{"compound": "cubic gallium phosphide", "method": "vdW-DF3-opt2", "lattice constant a [Å]": 5.476, "expt.": "a = 5.448 Å (zincblende, X-ray powder diffraction)"}
{"compound": "zirconium triiodide", "space_group": "No. 59", "method": "r²SCAN", "volume [Å³ per atom]": 41.8, "expt.": "ZrI3 (P63/mcm): volume 37.78 Å³/atom (diffraction)"}
{"compound": "dicalcium nitride", "space_group": "No. 166", "method": "r²SCAN0", "elastic constant C33 [GPa]": 59.0, "elastic constant C44 [GPa]": 3.0, "elastic constant C66 [GPa]": 39.9}
{"compound": "Cs2Sb", "space_group": "No. 62", "method": "r²SCAN0", "volume [Å³ per atom]": 49.0, "expt.": "volume 46.27 Å³/atom (diffraction)"}
{"compound": "β-CdP2", "space_group": "P43212", "method": "r²SCANh", "calculated band gap [eV]": 2.15, "expt.": "band gap 2.02 eV (single crystal, 293 K)"}
{"compound": "tetragonal potassium borohydride", "method": "GGA-PBEsol", "calculated least direct gap [eV]": 5.82}
{"compound": "zircon-type LuVO4", "space_group": "I41/amd", "method": "PBE+D3", "highest phonon at Γ with LO-TO splitting [cm⁻¹]": 944}
{"compound": "NaBaP3O9", "space_group": "No. 19", "method": "vdW-DF2", "volume [Å³ per atom]": 14.8, "expt.": "volume 14.02 Å³/atom (diffraction)"}
{"compound": "hexagonal MnPtGa", "space_group": "P63/mmc", "method": "vdW-DF2", "spin moment of Mn [μB]": 3.76}
{"compound": "Bi3O4Cl", "space_group": "No. 15", "method": "r²SCAN0", "volume [Å³ per atom]": 18.9, "expt.": "volume 18.66 Å³/atom (293 K, diffraction)"}
{"compound": "rhombohedral perovskite cesium germanium bromide", "method": "rev-vdW-DF2", "volume [Å³ per atom]": 34.9}
{"compound": "inverse Heusler Fe2CoGa", "system": "r²SCAN-relaxed geometry", "method": "RPA", "cohesive energy [eV per atom]": 4.05}